Simulation summary

Formula & Space group & System & expt. & Theory & Remark & Result \\
\hline
InAl2P3 & P3m1 & - & - & DFT-LDA & - & formation energy -0.45 eV per atom \\
PdPtS$_{4}$ & - & nanosheet, isotropic in-plane strain of +3% & - & rev-vdW-DF2 & - & energy relative to the unstrained cell 19.42 meV/atom; mean in-plane stress, positive in tension 2.775 N/m \\
3R-tungsten disulfide & - & ε = +2% along [0001], all other strain components zero & - & DFT-LDA & - & electron effective mass 0.51 electron masses \\
ordered NiP$_{0.5}$As$_{0.5}$ & Amm2, No. 38 & ordering with Amm2 symmetry, 39% of pairs unlike & - & r2SCAN meta-GGA & - & computed band gap 0.00 eV \\
HfS$_{2}$Te$_{2}$W & P$\bar{6}$m2, No. 187 & - & - & PBE+D3(BJ) & - & density 8.872 g/cm³; mean distance to the nearest neighbour 2.680 Å; lattice constant a 3.271 Å; lattice constant c 13.77 Å; mean distance from the Hf site to its 6 nearest neighbours 2.925 Å \\
Ge2 W1 Zr1 & Immm & lattice parameters set to ZrTaGe₂ values & - & WC & - & density of states within about 0.2 eV of the Fermi level 0.651 states/eV per atom; mean Fermi velocity 5.141 10⁵ m/s \\
wurtzite aluminum nitride & P6$_{3}$mc, No. 186 & uniaxial [0001] strain of +1% & AlN (F-43m): highest zone-centre phonon = 646 cm⁻¹ (film, infrared spectroscopic ellipsometry) & DFT (PBEsol) & without LO-TO splitting & highest zone-center phonon 708 cm⁻¹ \\
ordered In$_{0.5}$Ga$_{0.5}$Sb$_{0.25}$P$_{0.75}$ & Cmm2, No. 35 & - & - & MACE-MPA-0+D3(BJ) (machine-learned potential) & - & volume 25.0 Å³ per atom \\
wurtzite cadmium selenide & - & +1.6% (11$\bar{2}$0) biaxial strain, out-of-plane dimension fixed & - & PBE+D3(BJ) & without LO-TO splitting & highest zone-center phonon 175 cm⁻¹ \\
Hg4SeTe3 & P-4m2 & - & - & DFT (PBEsol) & without LO-TO splitting & highest zone-center phonon 148 cm⁻¹ \\
Hg$_{2}$MgSTe$_{2}$ & P3m1, No. 156 & - & - & DFT (PBEsol) & - & formation energy -0.39 eV per atom \\
TaSiC2 & P3m1 & -1.5% biaxial strain in the (0001) plane & - & DFT (PBEsol) & - & density of states within about 0.2 eV of the Fermi level 0.245 states/eV per atom; energy relative to the unstrained cell 7.863 meV/atom; mean in-plane stress, positive in tension -6.446 GPa \\
As$_{2}$GaIn$_{2}$P$_{5}$ & R3m, No. 160 & - & - & PET-OMat-S (machine-learned potential) & - & elastic constant C44 27.83 GPa; Poisson's ratio (Hill average) 0.331; longitudinal speed of sound in a polycrystal 4.404 km/s; transverse speed of sound in a polycrystal 2.213 km/s; elastic Debye temperature 256.3 K \\
GeHfO$_{6}$Si & P2, No. 3 & - & - & MACE-MPA-0 (machine-learned potential) & - & formation energy -2.72 eV per atom \\
ordered Si$_{2.5}$Sn$_{0.5}$C$_{2}$ & R3m, No. 160 & at 1.5 gigapascals & - & rev-vdW-DF2 & - & lattice constant a 3.072 Å; lattice constant c 48.43 Å; density 3.867 g/cm³; mean distance to the nearest neighbour 1.912 Å; shortest distance from Sn to its first shell of neighbours 2.264 Å; longest distance from Sn to its first shell of neighbours 2.264 Å \\
AuAg3Sn4 & C2/m & - & - & MACE-MPA-0 (machine-learned potential) & - & bulk modulus 53 GPa \\